Computed values

D03 Fe3Ge, uniaxially strained by -1.2% along [111] by r2SCAN meta-GGA -> calculated bandgap 0.00 eV
BN (Fmm2), +2% biaxial strain in the (010) plane, other dimensions held by HSE06 hybrid DFT -> calculated bandgap 4.49 eV; vs experimental value: unstrained BN (phase not stated): band gap 6.4 eV (300 K, indirect)
Mg-Y-Sc-Ni compound MgYScNi2 (No. 119) by HSE06 hybrid DFT -> calculated bandgap 0.00 eV
MgZn2S3 (P3m1) by HSE06 hybrid DFT -> calculated bandgap 3.56 eV
Y-Sc compound Y4Sc (No. 87), at the lattice parameters of La4Sc by optPBE-vdW -> calculated bandgap 0.00 eV
YVO4 (I41/amd), +0.5% uniaxial strain along [001] by mBJ -> calculated bandgap 3.81 eV; vs experimental value: unstrained YVO4 (I41/amd): band gap 3.8 eV
TiWGe2Si2 (F222) by HSE06 hybrid DFT -> calculated bandgap 0.00 eV
zirconium molybdenum nitride (ZrMoN2) (No. 59) by DFT-LDA -> calculated bandgap 0.00 eV
magnesium cadmium telluride (MgCd2Te3) (No. 36) by TM -> calculated bandgap 1.64 eV
Cd-Rh-In compound CdRh2In (No. 225) by SG4 -> calculated bandgap 0.00 eV
HfMoS3Te (No. 156), under 4 GPa by HSE12s -> calculated bandgap 0.00 eV
Ta-Fe compound Ta5Fe (No. 123), (100)-plane biaxial strain: +1.2% by HSEsol -> calculated bandgap 0.00 eV
ordered Ge0.125Si0.875C (No. 216) by DFT-LDA -> calculated bandgap 1.39 eV
zinc-blende aluminium nitride by HSE06 hybrid DFT -> calculated bandgap 4.58 eV; vs experimental value: band gap 5.4 eV (zincblende, indirect)
zirconium niobium nitride (ZrNb3N4) (No. 221) by DFT (PBEsol) -> calculated bandgap 0.00 eV
Mg-Zn-In compound MgZnIn (No. 216) by DFT (PBEsol) -> calculated bandgap 0.00 eV
LiSnSb (P3m1) by HSE06 hybrid DFT -> calculated bandgap 0.00 eV
Ga3BN2P2 (No. 115) by LAK -> calculated bandgap 0.87 eV
tristrontium dinitride (Sr3N2) (No. 167) by r2SCAN meta-GGA -> calculated bandgap 0.57 eV
Ca4SbCl5 (Immm) by r2SCANh -> calculated bandgap 2.12 eV
Ag-Zn-In compound Ag3ZnIn2 (No. 123), at the lattice parameters of Mg3ZnIn2 by r2SCAN+SOC -> calculated bandgap 0.00 eV
elpasolite caesium lithium yttrium chloride (No. 225) by HSE06@PBE -> calculated bandgap 6.53 eV; vs experimental value: band gap 7.5 eV (estimate from optical spectroscopy)
lanthanum zinc silicide (La2ZnSi) (No. 26) by HSEsol+SOC -> calculated bandgap 0.00 eV
rubidium gold bromide (Rb2AuBr) (No. 166), at the lattice parameters of Rb2AuCl by HSE06 hybrid DFT -> calculated bandgap 3.27 eV
Sr2STe (R3m) by HSE06 hybrid DFT -> calculated bandgap 2.44 eV
Al2S2Te (No. 109), at the lattice parameters of Ga2S2Te by HSE06 hybrid DFT -> calculated bandgap 3.56 eV
lanthanum indium fluoride (LaInF6) (No. 225), (001)-plane biaxial strain: +1% by r2SCAN meta-GGA -> calculated bandgap 6.85 eV
Ti-Ir-Ga compound Ti3IrGa5 (No. 189) by r2SCAN meta-GGA -> calculated bandgap 0.00 eV
Cs2RbSbF6 (No. 146) by HSE06 hybrid DFT -> calculated bandgap 5.82 eV
zirconium disulphide (ZrS2) (No. 186), at the lattice parameters of SnS2 by DFT-LDA -> calculated bandgap 0.82 eV; vs experimental value: ZrS2 (P-3m1): band gap 1.68 eV (n-type)
Ga3AlP2Sb2 (No. 160), +2.4% [11-20] uniaxial strain, lateral dimensions fixed by DFT (PBEsol) -> calculated bandgap 0.00 eV
In3As2P (I-4m2) by PBEsol0 -> calculated bandgap 0.99 eV; vs experimental value: In3As2P (alloy, F-43m): band gap 0.7 eV (0 K, transmission edge and photoluminescence)